## GaTeCl in Pnnm
HSE06+D3 results
volume: 27.8 Å³ per atom
measured: volume 28.80 Å³/atom (diffraction)

## Bi₁₂GeO₂₀ in I-4
HSE results
volume: 16.6 Å³ per atom
measured: Bi12GeO20 (I23): volume 15.82 Å³/atom (diffraction)

## HgSi₃₂C₃₂ in P-3m1
r²SCAN results
volume: 10.6 Å³ per atom

## Sc2TcCo in Fm-3m
r2SCAN+rVV10 results
volume: 16.2 Å³ per atom